TaPt<sub>2</sub>SSe<sub>5</sub> [P3m1] ((0001) in-plane biaxial strain of -0.8%) was studied in rVV10, where its atomic volume equals 22 Å3/atom.

Within SOGGA11, Sc<sub>2</sub>RuNi [Fm-3m] is found to have an atomic volume of 17 Å3/atom.

Within r²SCAN, PtNiAgAl<sub>3</sub> [P4mm] is found to have an atomic volume of 14 Å3/atom.

Ga<sub>2</sub>S<sub>2</sub>Se [I4<sub>1</sub>md] was studied in LC-ωPBE, where its atomic volume equals 24 Å3/atom.

Within GGA-PBEsol, hexagonal FeGe [P6/mmm] is found to have an atomic volume of 14 Å3/atom. Experiment gives FeGe (P213) a volume of 12.89 Å³/atom (diffraction).

InGaSTe [P-3m1] ((0001) in-plane biaxial strain of -1.5%) was studied in PBEsol+D3, where its atomic volume equals 26 Å3/atom.

Within rev-vdW-DF2, Hf<sub>2</sub>GeSb<sub>3</sub> [P-4m2] is found to have an atomic volume of 22 Å3/atom.

Al<sub>2</sub>PSb [P3m1] (at a pressure of 4 GPa) was studied in r²SCAN, where its atomic volume equals 23 Å3/atom.

Within HSE, WGe<sub>2</sub> [I4/mmm] (+1.5% uniaxial strain parallel to [100]) is found to have an atomic volume of 15 Å3/atom.

Within r²SCAN, ZrTaC [P21/m] is found to have an atomic volume of 15 Å3/atom.

Zr<sub>3</sub>N [R-3c] was studied in SG4, where its atomic volume equals 18 Å3/atom.

wurtzite SiGe ((0001) in-plane biaxial strain of -2.4%) was studied in GFN1-xTB (tight binding), where its atomic volume equals 22 Å3/atom.